Simulation summary

potassium scandium double molybdate (KScMo$_{2}$O$_{8}$) in P$\bar{3}$m1 by r2SCAN -> static dielectric constant 8
LiScGe$_{2}$O$_{6}$ in P2$_{1}$/c by r2SCAN -> static dielectric constant 10
BaSnV$_{2}$O$_{8}$ in P$\bar{3}$ by r2SCAN -> static dielectric constant 11
sodium tetrahydroxoborate (NaB(OH)$_{4}$) in P2$_{1}$/c by r²SCAN and r²SCAN+rVV10 -> static dielectric constant 5
sodium phosphate dibasic (Na$_{2}$HPO$_{4}$) in P2$_{1}$/c by r2SCAN -> static dielectric constant 6
Na3PS4 in I-43m by r2SCAN -> static dielectric constant 11
Ag$_{3}$TaSe$_{4}$ in P$\bar{4}$3m by r²SCAN and r²SCAN+rVV10 -> static dielectric constant 6
Ba$_{5}$Ga$_{4}$Se$_{10}$ in Fmm2 by r²SCAN and r²SCAN+rVV10 -> static dielectric constant 15
BaSrGa$_{4}$O$_{8}$ in Imm2 by r2SCAN -> static dielectric constant 11
CdCl2-type nickel diiodide by r²SCAN+U+rVV10 and HSE06 -> static dielectric constant 7 [experimental value: static permittivity 6.2 (along c, infrared reflectivity)]
Na2CdCl4 in Pbam by r2SCAN -> static dielectric constant 8
Ba3SrSi8O8N8 in P1 by r2SCAN -> static dielectric constant 11
Sr$_{4}$Se$_{3}$S in R$\bar{3}$m by r²SCAN and r²SCAN+rVV10 -> static dielectric constant 10
Cu3N in Pm-3m by r2SCAN -> static dielectric constant 13
Ag$_{4}$HfTe$_{4}$ in I$\bar{4}$2m by r²SCAN and r²SCAN+rVV10 -> static dielectric constant 9
BaFe(BO$_{3}$)$_{2}$ in P$\bar{1}$ by r²SCAN+U and HSE06 -> static dielectric constant 15
euclase (BeAlSiO$_{4}$(OH)) by r2SCAN -> static dielectric constant 7 [experimental value: static permittivity 6.64 (a mean over directions, by parallel-plate capacitance, on a single crystal)]
Ca2HfSnN4 in P2/m by r2SCAN -> static dielectric constant 45
Mg6FeO8 in Fm-3m by r²SCAN+U and HSE06 -> static dielectric constant 9
Ba3In2P4 in C2/c by r²SCAN and r²SCAN+rVV10 -> static dielectric constant 18
Y$_{2}$ScN$_{3}$ in P$\bar{3}$m1 by r2SCAN -> static dielectric constant 69
MgInSb in Pnma by r²SCAN and r²SCAN+rVV10 -> static dielectric constant 57
Cu$_{6}$TaVTe$_{8}$ in P$\bar{4}$m2 by r²SCAN and r²SCAN+rVV10 -> static dielectric constant 10
Mn$_{2}$GeSe$_{4}$ in Pnma by r²SCAN and PBEsol+U -> static dielectric constant 15